First-principles data

HfPdGe2Si2 (space group C2) (pressure: 5 GPa) was studied in PET-OMat-S (machine-learned potential), where its atomic volume equals 15.8 Å^3/atom. Ag3In3Sb2 (space group Pmm2) was studied in DFT-PBEsol (remark: doubtful: it includes the strain energy of another functional's geometry), where its ΔHf equals 0.09 eV atom⁻¹. Within DFT-PBE, VC (space group P63/mmc) (started as wurtzite) is found to have a ΔHf of -0.40 eV atom⁻¹. In experiments on VC (Fm-3m), the formation enthalpy is -100.9 kJ/mol (298 K). MgCdZnO3 (space group Cm) was studied in SevenNet-l3i5 (machine-learned potential), where its lowest optical-branch frequency at the BZ center (negative for an imaginary mode) equals 88.29 cm^-1. SrAl6ZrO12 (space group C2) (-2% biaxial strain in the (100) plane) was studied in HSE06@PBE, where its theoretical direct band gap equals 5.727 eV. Within MACE-MPA-0 (machine-learned potential), zinc-blende ZnS ([110], [001] shear strain component = +3%) is found to have a lowest optical-branch frequency at the BZ center (negative for an imaginary mode) of 247.2 cm^-1. LaScO3 (space group P3m1) (keeping the LaLuO3 lattice) was studied in DFT (r2SCAN), where its theoretical E_gap equals 3.90 eV. As measured, unstrained LaScO3 (Pnma) has a band gap of 6.0 eV (onset of optical conductivity). Li6SiWSe8 (space group P-42m) was studied in PET-OMAD-S (machine-learned potential), where its lowest optical-branch frequency at the BZ center (negative for an imaginary mode) equals 11.90 cm^-1. Al2CS (space group R3m) (+1% uniaxial strain along [11-20]) was studied in PET-OMAD-S (machine-learned potential), where its atomic volume equals 15.4 Å^3/atom. Within DFT-PBEsol, L12 Ni3Fe (+3% biaxial strain parallel to (001)) is found to have a magnetic moment per atom of 1.18 μB per atom. In the lab, unstrained Fe0.25Ni0.75 (Pm-3m) shows a saturation moment per atom of 1.22 μB (single crystal, 300 K, atomically ordered, volume magnetization). Within PET-MAD-S 1.6 (machine-learned potential), GaBPSb (space group P3m1) (+0.8% biaxial strain parallel to (10-10)) (remark: without LO-TO splitting) is found to have a highest Γ-point phonon frequency of 661 cm^-1. Within PBE+D3(BJ), W3MoSe8 (space group Pmm2) is found to have a ΔHf of -0.59 eV atom⁻¹. Within PET-MAD-S 1.6 (machine-learned potential), Al2PBi (space group R-3m) (-2.4% biaxial strain parallel to (0001)) is found to have a strain energy of 12.57 meV per atom and a mean in-plane normal stress in the tension-positive convention of -4.184 GPa. Within PET-OMat-S (machine-learned potential), CrWN2 (space group P-6m2) (-0.5% biaxial strain parallel to (0001)) is found to have an atomic volume of 9.5 Å^3/atom. Within DFT-PBE, TiO2 (space group P6_222) (remark: without LO-TO splitting) is found to have a highest Γ-point phonon frequency of 953 cm^-1. As measured, TiO2 (rutile, P42/mnm) has a highest zone-centre phonon of 826 cm⁻¹ (Raman). wurtzite CdS (space group P63mc) (+1.2% biaxial strain in the (11-20) plane) was studied in DFT (LDA), where its atomic volume equals 24.0 Å^3/atom. Experiment gives unstrained CdS (P63mc) a volume of 25.12 Å³/atom (diffraction).